Simulation summary

| compound | symmetry | case | method | remark | result | expt. |
|---|---|---|---|---|---|---|
| Ta3W2Ru5 | P2/m | - | WC | - | theoretical band gap 0.00 eV | - |
| Fe₃Co₃Ni₂ | Pmmm | - | WC | - | magnetic moment 1.67 μB per atom | - |
| HfNF | F4̄3m | - | GW (G0W0 from LDA) | - | theoretical band gap 5.54 eV | - |
| FeMnSSe | R3m | on the lattice of MgMnSSe | DFT (PBEsol) | - | theoretical band gap 0.00 eV | - |
| rhombohedral Sb₂Se₃ | - | - | PET-OMAD-S+D3(BJ) (machine-learned potential) | without LO-TO splitting | highest-frequency Γ mode without LO–TO splitting 205 cm⁻¹ | Sb2Se3 (Pnma): highest zone-centre phonon 213 cm⁻¹ (at 300 K, by Raman spectroscopy, on a single crystal) |
| LaMnGa2 | P4/mmm | - | LAK | - | theoretical band gap 0.00 eV | - |
| PtPdNi₂Si₄ | Pm | - | RPBE | - | D(E) averaged from about 0.2 eV below to about 0.2 eV above E_F 0.288 states/eV per atom | - |
| Nb₂AgCu | P4mm | - | AM05 | - | D(E) averaged from about 0.2 eV below to about 0.2 eV above E_F 0.869 states/eV per atom; average band velocity magnitude at E_F 3.517 10⁵ m/s | - |
| Ba₂HfRuO₆ | P4/mmm | +0.8% biaxial strain in the (001) plane | DFT (PBEsol) | not the ground state | D(E) averaged from about 0.2 eV below to about 0.2 eV above E_F 0.408 states/eV per atom; spin polarisation near the Fermi level 2.27 %; largest on-site spin moment 0.981 μB | - |
| tetragonal MoSi₂ | - | -2.4% uniaxial strain along [001] | PET-MAD-S 1.6 (machine-learned potential) | - | mean atomic volume 13.0 Å3/atom | unstrained MoSi2 (I4/mmm): volume 13.42 Å³/atom (diffraction) |
| GaAlPSb | R3m | - | DFT (r2SCAN) | - | min. optical phonon freq. at Γ (imag. as negative) 77.12 cm⁻¹ | - |
| NbReS₄ | - | 2D sheet, +2.4% biaxial strain in its plane | HSE06@PBE | - | electron affinity (EA) 4.42 eV | - |